Calculated properties

Task: estimate the DFT (r2SCAN) result for Ir2Au (space group Fd-3m) (cell parameters taken from Ni2Au).
Answer: density of states within about 0.2 eV of the Fermi energy 1.203 states/eV per atom, isotropically averaged Drude plasma energy 5.185 eV and ⟨ρλ⟩ (orientational average) 6.133 10⁻¹⁶ Ω m²

Task: estimate the DFT-PBEsol result for InAl6P7 (space group R3m).
Answer: ε_s 10.9

Task: estimate the PET-OMAD-S (machine-learned potential) result for ReAlSn (space group P4/nmm).
Answer: elastic modulus C44 123.3 GPa, ν (Hill average) 0.235, polycrystalline longitudinal elastic wave velocity v_l 5.177 km/s, v_t (polycrystal) 3.046 km/s and Debye temperature from elastic constants 394.9 K

Q: What does HSEsol give for Sr2TiNbO6 (space group I4/m) (under uniaxial strain of +3% in the [110] direction)?
A: The density of states within about 0.2 eV of the Fermi energy is 0.191 states/eV per atom.

Task: estimate the PET-OMat-S (machine-learned potential) result for Ba3La (space group Fm-3m).
Answer: bulk modulus K 14 GPa

Task: estimate the DFT-PBEsol result for ZrFeCo4 (space group F-43m).
Answer: bulk modulus K 203 GPa

Task: estimate the DFT (r2SCAN) result for MgMoN2 (space group P63/mmc) (at a pressure of 6 GPa).
Answer: volume per atom 9.4 Å3/atom
Experimentally, MgMoN2 (P63/mmc) at ambient pressure has a volume of 9.68 Å³/atom (298 K, diffraction).

Q: What does rMS-RPBEl give for Ti2Au (space group I4/mmm)?
A: The formation energy from the elements is -0.43 eV atom⁻¹.

Task: estimate the hybrid DFT (HSE06) result for V4ReMo3 (space group Fmmm).
Answer: volume per atom 14.1 Å3/atom

Task: estimate the DFT-PBEsol result for ordered Cd0.75Zn0.25S0.75Te0.25 (space group P3m1) (+3% (0001) biaxial strain, out-of-plane dimension fixed).
Answer: strain energy E_s 16.02 meV per atom and average in-plane stress (σ_xx + σ_yy)/2 (tensile > 0) 3.156 GPa

Task: estimate the GAM result for Ba2Sr2P2O (space group I4/mmm).
Answer: Debye temperature from elastic constants 275.6 K

Task: estimate the hybrid DFT (HSE06) result for Sr4N2HI (space group R-3m).
Answer: lowest Γ-point phonon frequency excluding acoustic modes (imaginary reported as negative) 40.09 1/cm

Task: estimate the DFT (LDA) result for MgSc2Ir (space group P4/mmm).
Answer: density of states within about 0.2 eV of the Fermi energy 0.629 states/eV per atom

Task: estimate the hybrid DFT (HSE06) result for Zn2SeTe (space group R3m).
Answer: theoretical minimum direct energy gap 1.534 eV
Experimentally, ZnSe0.5Te0.5 (alloy, F-43m) has a band gap of 2.12 eV.

Q: What does hybrid DFT (HSE06) give for V2IrC (space group R3m) (under uniaxial strain of -0.5% in the [11-20] direction)?
A: The volume per atom is 11.1 Å3/atom.

Task: estimate the HISS result for Sr2IrPtC2 (space group Pmmm).
Answer: density of states within about 0.4 eV of the Fermi energy 0.254 states/eV per atom

Task: estimate the DFT-PBEsol result for KBe2BO3F2 (space group R32).
Answer: theoretical minimum direct energy gap 6.152 eV
Experiment gives it an optical gap of 9.7 eV (7 K, lowest).

Q: What does GW (G0W0 from PBEsol) give for magnesium orthostannate (Mg2SnO4) (space group Imma)?
A: The theoretical bandgap is 3.65 eV.

Q: What does HISS give for Cu3Au-type Ni3Sn (under uniaxial strain of +0.8% in the [001] direction)?
A: The density of states within about 0.2 eV of the Fermi energy is 0.297 states/eV per atom, the average electron speed at the Fermi level is 3.280 10⁵ m/s, the strain energy E_s is 0.350 meV per atom and the uniaxial tensile stress (negative in compression) is 1.282 GPa.

Task: estimate the hybrid DFT (HSE06) result for Mg2ZnCo2O5 (space group Imm2).
Answer: formation energy from the elements -1.99 eV atom⁻¹

Q: What does optB88-vdW give for Sr2ScSbO6 (space group C2/m)?
A: The volume per atom is 13.4 Å3/atom.

Task: estimate the DFT (r2SCAN) result for Y2PtAg (space group Fm-3m).
Answer: volume per atom 22.2 Å3/atom

Q: What does hybrid DFT (HSE06) give for ZrTiIr (space group Imma)?
A: The theoretical bandgap is 0.00 eV.

Task: estimate the hybrid DFT (HSE06) result for MoRh2Zn (space group Pmmm).
Answer: formation energy from the elements -0.32 eV atom⁻¹

Q: What does DFT (r2SCAN) give for B3GaAs4 (space group P3m1) (on the lattice of B3GaP4)?
A: The theoretical bandgap is 0.00 eV.

Q: What does MS-B86bl give for ordered Sn0.1Si0.4Ge0.5 (space group R3m) (remark: doubtful: it includes the strain energy of another functional's geometry)?
A: The formation energy from the elements is 0.07 eV atom⁻¹.

Q: What does PET-OMat-S (machine-learned potential) give for hcp Fe (space group P63/mmc) (+1.5% shear strain between [0001] and [1-100])?
A: The lowest Γ-point phonon frequency excluding acoustic modes (imaginary reported as negative) is 250.6 1/cm.

Task: estimate the hybrid DFT (HSE06) result for dipotassium tetrafluorozincate (K2ZnF4) (space group I4/mmm).
Answer: theoretical minimum direct energy gap 8.096 eV

Q: What does DFT-PBEsol give for SrPt2Ag3 (space group P6/mmm) (remark: without LO-TO splitting)?
A: The highest phonon wavenumber at q = 0 (without LO–TO splitting) is 237 1/cm.

Q: What does DFT (LDA) give for ordered AlAs0.8Sb0.2 (space group Imm2)?
A: The volume per atom is 23.6 Å3/atom.

Task: estimate the PET-OMat-S (machine-learned potential) result for ordered Ti3Mo0.5W0.5Ge2 (space group C2/m) (remark: without LO-TO splitting).
Answer: highest phonon wavenumber at q = 0 (without LO–TO splitting) 314 1/cm

Task: estimate the DFT-PBEsol result for Ag2HfSe3 (space group Imm2).
Answer: electron effective mass 0.27 m_e